Q: What does PBE give for wurtzite InSb in P63mc (+0.8% uniaxial strain along [1-100])?
A: The cell length a is 4.705 Å, the cell length c is 7.691 Å, the mass per unit volume is 5.359 g/cm3, the mean distance to the closest neighbouring atom is 2.873 Å, the minimum distance from Sb to its nearest neighbors is 2.873 Å and the distance from Sb to its farthest first-shell neighbor is 2.882 Å.
As measured, InSb (P63mc) has a = 4.571, c = 7.522 Å (nanostructure, X-ray diffraction). As measured, unstrained InSb (cubic, F-43m) has a density of 5.775 g/cm³ (300 K).